DFT results

Formula; Space group; System; observed; Method; Remark; Theoretical direct band gap [eV]
PtH₂Br₂; Cmmm; -; -; HSE06+D3(BJ); doubtful; 1.125
alpha-V₂O₅; -; -1.5% biaxial strain parallel to (100); unstrained V2O5 (Pmmn): smallest direct gap 2.3 eV (powder, diffuse reflectance); HSE06; -; 3.624
Mg₂SiO₄; Fd3̄m; -; Mg2SiO4 (forsterite, Pnma): band gap 8.4 eV (single crystal); r²SCAN+D4; -; 6.043
Pb3Hf2SnO9; P3m1; on the lattice of Pb3Hf2TiO9; -; PBEsol; -; 2.925
HfSe₂; R3̄m; -; HfSe2 (1T, P-3m1): smallest direct gap 2.02 eV (reflectivity); HSE06; -; 2.229
Rb₃At₂IBr₃Cl₃; Cm; -; -; HSE06; -; 2.844
In₂ZrF₆; P3̄m1; -3.6% biaxial strain parallel to (0001); -; r²SCANh; -; 4.372
Al₃As₂Sb; I4̄m2; +1.5% biaxial strain parallel to (110); -; DD-PBE0; -; 1.516